| Compound | Space group | Case | Theory | Remark | Calculated minimum direct energy gap [eV] | experiment |
|---|---|---|---|---|---|---|
| cesium metavanadate | Pbcm, No. 57 | at the r2SCAN geometry | PBE0 | it relaxed far from the starting structure | 5.52 | - |
| tetragonal thallium monosulfide | I4/mcm, No. 140 | - | HSE06+D3 | - | 1.38 | TlS (TlS II, α-NaFeO2 type, R-3m): optical gap 1.0 eV (298 K, high-pressure phase retained at ambient pressure, uncertainty 0.1 eV, optical absorption) |
| chalcopyrite silver aluminum telluride | - | r2SCAN+rVV10 optimized structure | CAM-B3LYP | - | 4.59 | band gap 2.2 eV (chalcopyrite) |
| orthorhombic zinc monoantimonide | - | - | DFT-HSE06 | - | 0.95 | - |
| senarmontite (antimony trioxide) | - | - | r²SCAN0 | - | 5.49 | Sb2O3 (orthorhombic, Pccn): optical gap 3.3 eV |
| hexagonal perovskite Ba5Ta4O15 | - | at the r2SCAN geometry | CAM-B3LYP | - | 7.66 | - |
| TbScO3 | Pnma | - | HSEsol | 4f levels left out | 6.37 | TbScO3 (Pnma): band gap 5.61 eV (film, ellipsometry) |
| pyrochlore Y2Ti2O7 | Fd-3m | - | PBE0 | - | 5.30 | - |